Calculated properties

## CaF2 [Pnma]
GGA-PBEsol results
atomic volume: 12.2 A^3/atom
measured: CaF2 (Fm-3m): volume 13.50 Å³/atom (100 K, diffraction)

## Sc2Ge2S5 [P-3m1]
rev-vdW-DF2 results
atomic volume: 20.7 A^3/atom

## CsCl-type CsI [Pm-3m]
GGA-PBEsol results
remark: without LO-TO splitting
highest-frequency Γ mode without LO–TO splitting: 58 cm-1
measured: highest zone-centre phonon 63.71 cm⁻¹ (measured phonon dispersion)

## tantalum phosphide TaP [P-6m2]
GGA-PBEsol results
remark: doubtful
ωp (basal plane): 1.925 eV

## HfZrC2 [R-3m], at 10 GPa
AM05 results
near-Fermi-level density of states (DOS, window half-width ≈ 0.2 eV): 0.148 states/eV per atom

## moissanite-6H (SiC), +0.5% [11-20] uniaxial strain
GGA-PBE results
atomic volume: 10.5 A^3/atom
measured: unstrained SiC (6-layer polytype, P63mc): volume 10.36 Å³/atom (diffraction)

## aluminum indium phosphide AlIn3P4 [P-43m], -1% [110] uniaxial strain
optB88-vdW results
calculated Eg^dir: 1.161 eV
measured: AlIn3P4 (alloy, P63mc): band gap 2.05 eV (nanostructure, 300 K, cathodoluminescence)

## ZrSi3C2Ge2 [P3m1]
rev-vdW-DF2 results
formation energy per atom: 0.07 eV per atom

## ScAl3N4 [P3m1]
GGA-PBE results
formation energy per atom: -1.40 eV per atom

## SbVBr8 [P2], ε_biax = -1.5% in the (010) plane
SevenNet-l3i5+D3(BJ) (machine-learned potential) results
atomic volume: 30.2 A^3/atom

## Al3B4N6P [Imm2], +2% biaxial strain in the (100) plane
MACE-MPA-0 (machine-learned potential) results
atomic volume: 8.9 A^3/atom

## titanium niobium aluminum carbide TiNbAlC [P-6m2], ε_biax = +1.6% in the (0001) plane
r²SCAN results
strain along the (0001) plane normal: -1.066 %

## TaNbSe2S2I4, sheet, +1.5% uniaxial strain in its plane, at right angles to a shortest lattice vector
GGA-PBEsol results
valence band maximum below the vacuum level: 5.10 eV

## NiAs-type AlAs [P6_3/mmc]
GGA-PBEsol results
polycrystalline P-wave velocity: 5.493 km s⁻¹
polycrystalline shear wave velocity: 2.842 km s⁻¹
Debye temperature from elastic constants: 360.9 K
measured: AlAs (F-43m): longitudinal speed of sound 5.7 km/s (approximate, derived from GaAs/AlAs superlattice line frequencies with elastic model, along growth axis, Raman folded acoustic phonons); AlAs (cubic, F-43m): Debye temperature 417 K (300 K)

## SiC2 [P-3m1], +0.5% biaxial strain in the (0001) plane
non-SCC DFTB (tight binding) results
remark: without LO-TO splitting
highest-frequency Γ mode without LO–TO splitting: 1160 cm-1

## nickel palladium germanide NiPdGe [P-62m]
SevenNet-l3i5 (machine-learned potential) results
formation energy per atom: -0.43 eV per atom